Simulation summary

compound; symmetry; case; method; remark; result; experiment
hexagonal Cu1 Hg4 P3; P-6m2; at a pressure of 1 GPa; PBEsol; -; cell volume per atom 20.0 Å^3/atom; -
orthorhombic Cd1 Hf4 O10 Zn1; Amm2; -; PET-OMat-S (machine-learned potential); -; cell volume per atom 14.1 Å^3/atom; -
monoclinic S5 Se3 Sn4; Cm; Cm ordering, 50% unlike pairs; PBE+D3; doubtful: it includes the strain energy of another functional's geometry; formation enthalpy -0.44 eV atom⁻¹; -
monoclinic Al1 As4 Ga3; Cc; -; PBE0@PBE; -; computed bandgap 2.25 eV; Ga0.75Al0.25As (alloy, F-43m): band gap = 1.81 eV (film, 300 K, direct, reflectivity)
hexagonal Ag2 Al3 La1; P6/mmm; -; PBEsol; -; cell volume per atom 19.4 Å^3/atom; -
fcc nickel; -; -; LDA; -; net magnetization 0.62 μ_B/atom; saturation moment per atom = 0.606 μB (at absolute zero)
KLaHf2Se6; P4/mmm; -; PBE; -; computed bandgap 0.16 eV; -
sphalerite zinc telluride; -; -0.8% isotropic strain within the (001) plane; GW (G0W0 from PBE); -; computed bandgap 2.29 eV; unstrained ZnTe (sphalerite, F-43m): band gap = 2.25 eV (at Γ)
Y3Hf3CoHg2; Amm2; -2.4% uniaxial strain along [010]; RPBE; -; density of electronic states g(E) within roughly 0.2 eV on either side of the Fermi level 1.272 states/eV per atom; -
monoclinic Co2 Mn2 O8 Zn1; C2; -; PBE+U; -; "a-axis length 5.746 Å; length of lattice vector b 12.50 Å; c 8.225 Å; angle β between the conventional lattice vectors a and c 90.30 °"; -
orthorhombic B4 Cr3 Ga1; Pmmm; ε_biax = +3.6% in the (001) plane, all other strains zero; PBEsol; -; "density of electronic states g(E) within roughly 0.2 eV on either side of the Fermi level 0.611 states/eV per atom; elastic strain energy 39.99 meV atom⁻¹; average in-plane stress (tensile positive) 19.73 GPa"; -
CuAl; P-6m2; -; PBE; -; cell volume per atom 13.7 Å^3/atom; CuAl (C2/m): volume = 14.03 Å³/atom (diffraction)
cubic antiperovskite Ba3NBi; -; -; PBEsol; -; cell volume per atom 33.5 Å^3/atom; -
tetragonal Bi4 Ca2 Mn1 Zr1; P-4m2; -; RPBE; -; cell volume per atom 30.0 Å^3/atom; -
monoclinic Mg1 O2 Zn1; Cm; uniaxial strain ε = -3% along [100]; rigid-ion Morse (force field); -; cell volume per atom 11.7 Å^3/atom; -
hexagonal C2 Si1 Ta1; P6_3mc; -; revPBE; -; density of electronic states g(E) within roughly 0.4 eV on either side of the Fermi level 0.341 states/eV per atom; -
HfZrTiN3; P3m1; -; PBE; -; c-axis resistivity scaling figure of merit (ρ0λ) 9.105 10⁻¹⁶ Ω m²; -
monoclinic Al1 Ga1 O6 Sc2; Cm; -; MACE-MPA-0 (machine-learned potential); -; "polycrystalline shear modulus in the Voigt-Reuss-Hill approximation 70.29 GPa; E_VRH 177.0 GPa"; -
BiMnO3; R3c; on the lattice of BiNiO3; vdW-DF-C09; -; net magnetization 0.74 μ_B/atom; unstrained BiMnO3 (monoclinic distorted perovskite, C2/c): saturation moment per atom = 0.72 μB (ceramic, 5 K, magnetometry)
monoclinic Ge1 O4 Si1; P2_1/c; uniaxial strain ε = +2.25% along [001]; PET-MAD-S 1.6+D3(BJ) (machine-learned potential); -; cell volume per atom 8.6 Å^3/atom; -
tetragonal Hf1 Se8 Ti1 Zr2; I-42m; -; PBEsol; -; cell volume per atom 23.0 Å^3/atom; -
IrNiAs; P4/nmm; -; PBEsol; doubtful; density of electronic states g(E) within roughly 0.2 eV on either side of the Fermi level 0.138 states/eV per atom; -
monoclinic O4 Si1 Sn1; P2; +2% isotropic strain within the (001) plane; HSE06@PBE; -; computed bandgap 4.43 eV; -
cubic Mg3 O4 Zn1; Pm-3m; at a pressure of 20 GPa; HSE06@PBE; -; computed bandgap 4.91 eV; -